DFT results

ZnGaAsS (space group R3m, #160) (+0.75% biaxial strain in the (0001) plane) was studied in GGA-PBEsol, where its strain-induced change in total energy equals 0.805 meV per atom and its direction-averaged in-plane stress σ_ip (positive for tension) equals 1.167 GPa.

Ru4Hf3Si (space group Im-3m, #229) was studied in HSE, where its near-Fermi-level density of states (DOS, window half-width ≈ 0.4 eV) equals 0.075 states/eV per atom.

LaNbO4 (lanthanum niobate) (space group I4_1/a, #88) was studied in SevenNet-l3i5 (machine-learned potential), where its mean atomic volume equals 14.5 Å³/atom. As measured, LaNbO4 (C2/c) has a volume of 13.85 Å³/atom (diffraction).

TaInSeCl4 (space group C2) was studied in r²SCAN, where its mean atomic volume equals 28.9 Å³/atom.

rock-salt zirconium nitride (+0.8% biaxial strain in the (110) plane) was studied in r²SCAN, where its bulk resistivity at room temperature equals 15.2 uOhm cm. In the lab, unstrained ZrN (cubic (A1), Fm-3m) shows a resistivity of 13.6 μΩ cm.

Within SOGGA, LaNb2Ru3 (space group P4/mmm, #123) is found to have a mean atomic volume of 17.3 Å³/atom.

Within HSE, Sr2Zn4GaSnGe2 (space group Amm2, #38) is found to have a heat of formation of -0.39 eV/atom.

Pd4PtAg4 (space group I4/mmm, #139) (+1% uniaxial strain along [001]) was studied in GGA-PBEsol, where its lowest Γ-point phonon frequency excluding acoustic modes (imaginary reported as negative) equals 105.5 cm-1.

Cs2Na2HfTe4 (space group C222, #21) was studied in r2SCAN+D3(BJ) (remark: without LO-TO splitting), where its highest optical phonon frequency at Γ equals 228 cm-1.

Sr2ScAuO6 (space group Fm-3m, #225) (on the lattice of Ba2ScAuO6) was studied in r²SCAN (remark: doubtful: two programs disagree under PBEsol), where its ε(0) equals 51.1.

Within optB86b-vdW, TiIrCu (space group Cmcm, #63) (at 7.5 GPa) is found to have a theoretical VBM–CBM gap of 0.00 eV.

In2Ga (space group C2/m) (on the lattice of In2Sn) was studied in r²SCAN (remark: doubtful), where its near-Fermi-level density of states (DOS, window half-width ≈ 0.2 eV) equals 0.453 states/eV per atom.